Computed values

- ReMoO₆ (Cmmm): PET-MAD-S 1.6 (machine-learned potential) volume 14.6 Å³ per atom
- Nb₂WMoS₈ (P3m1), (0001) plane strained biaxially by +1%: r2SCAN+D3(BJ) lattice constant a 3.281 Å, lattice constant c 24.39 Å, density 5.272 g/cm³, mean distance to the nearest neighbour 2.443 Å, shortest distance from Mo to its first shell of neighbours 2.427 Å, longest distance from Mo to its first shell of neighbours 2.429 Å
- 9R-barium manganite: GGA-PBE (remark: not the ground state; doubtful: it includes the strain energy of another functional's geometry) energy relative to the P63mc structure 2.61 meV/atom
- GaAl₃O₆ (R3), +2% uniaxial strain parallel to [112̄0]: HSE06@PBE (remark: doubtful: the step to a band edge, which was taken from another method's bands, may not hold here) calculated band gap 6.47 eV [measured: GaAl3O6 (alloy, R-3c): band gap 7.88 eV (film, XPS energy-loss onset)]
- zinc-blende CdS (F-43m), -0.75% uniaxial strain along [111]: Stillinger-Weber (force field) (remark: without LO-TO splitting) top optical phonon 384 cm⁻¹ [measured: CdS (F-43m): highest zone-centre phonon 246 cm⁻¹ (film, 4.1 nm, 100 K, in situ resonant Raman)]
- Pt₄GeSi₃ (R3m): SevenNet-l3i5 (machine-learned potential) (remark: without LO-TO splitting) top optical phonon 329 cm⁻¹
- InBiGaAlSb₄ (Ama2): r2SCAN+rVV10 density of states within about 0.4 eV of the Fermi level 0.200 states/eV per atom
- full-Heusler TaRu₂Al: PET-OMat-S (machine-learned potential) lowest optical phonon at the zone centre (negative if imaginary) 168.5 cm⁻¹
- TiAs (titanium arsenide) (P6₃/mmc), (0001) plane strained biaxially by +1%: LDA density of states within about 0.2 eV of the Fermi level 0.489 states/eV per atom
- MoSeTe (P-6m2), -0.75% biaxial strain in the (0001) plane: PBE+D3(BJ) volume 21.6 Å³ per atom
- Mo₄S₆TeSe, isolated sheet: HSE calculated band gap 2.14 eV
- Hf₃ZrO₈ (P1), (001) plane strained biaxially by +1.5%: r²SCAN longest distance from Hf to its first shell of neighbours 2.260 Å, strain normal to the (001) plane -0.973 %
- BeBrCl (Ima2), +1% uniaxial strain parallel to [001]: r2SCAN+D3(BJ) volume 24.3 Å³ per atom
- K₃MoCl₆ (potassium hexachloromolybdate(III)) (Fm3̄m): GGA-PBEsol net moment 0.30 μB per atom
- CoNiIn (P3m1), (0001) plane strained biaxially by +3%: SevenNet-l3i5 (machine-learned potential) energy relative to the unstrained cell 18.06 meV/atom, mean in-plane stress, positive in tension 6.769 GPa
- tetragonal lead titanate (P4mm): GW (G₀W₀@PBEsol) calculated band gap 3.50 eV
- WMoS2Se2 (P-6m2), -0.5% biaxial strain in the (0001) plane: GFN1-xTB (tight binding) (remark: doubtful: it relaxed to a cell whose proportions differ from the given one's by over 8%) volume 18.0 Å³ per atom
- NaLiBa₂As₂ (P6̄2m), (101̄0) plane strained biaxially by +3%: GGA-PBE mean electron mass 0.16 electron masses
- TiSeTe, isolated sheet: GGA-PBEsol (remark: doubtful) work function 4.88 eV
- MnFe2Ni3 (Pmmm), -2.4% biaxial strain in the (100) plane: PET-OMat-S (machine-learned potential) volume 11.0 Å³ per atom
- TiP (titanium phosphide) (Fm3̄m): GGA-PBE elastic constant C44 56.78 GPa, Poisson's ratio (Hill average) 0.248, longitudinal speed of sound in a polycrystal 7.649 km/s, transverse speed of sound in a polycrystal 4.430 km/s, elastic Debye temperature 587.2 K
- Ba3SnTi2O9 (P4/mmm), +1.6% uniaxial strain along [001]: GGA-PBE lattice constant a 4.075 Å, lattice constant c 12.42 Å, density 6.202 g/cm³, mean distance to the nearest neighbour 2.195 Å, shortest distance from Sn to its first shell of neighbours 2.038 Å, longest distance from Sn to its first shell of neighbours 2.179 Å
- Li₄Fe₄As₃Bi (P4mm): GGA-PBE net moment 0.12 μB per atom
- Ge₅HfN₈ (Pm): PET-MAD-S 1.6 (machine-learned potential) lowest optical phonon at the zone centre (negative if imaginary) 58.87 cm⁻¹
- Hg₂SnSe₂Te (I4/mmm): LDA density 8.979 g/cm³, mean distance to the nearest neighbour 2.806 Å, lattice constant a 4.170 Å, lattice constant c 17.14 Å, mean distance from the Hg site to its 6 nearest neighbours 2.917 Å
- Ge₃Sn (P4̄m2): revPBE density of states within about 0.2 eV of the Fermi level 0.059 states/eV per atom
- Li₂TaNbO₆ (R3̄), (0001) plane strained biaxially by +3%: GGA-PBE volume 11.3 Å³ per atom
- Hf2SnGeO8 (Immm): HSE06@PBE calculated band gap 3.81 eV
- SrAl₄ (I4/mmm): PET-MAD-S 1.6 (machine-learned potential) volume 22.2 Å³ per atom
- YAlPAs (R3m): GGA-PBEsol volume 26.5 Å³ per atom
- CoAgCu (P3m1), (0001) plane strained biaxially by -4.5%: EAM (force field) volume 12.9 Å³ per atom
- Mg4ZrSnO8 (P2/m), +3% biaxial strain in the (001) plane: rigid-ion Morse (force field) energy relative to the unstrained cell 12.16 meV/atom, mean in-plane stress, positive in tension 4.741 GPa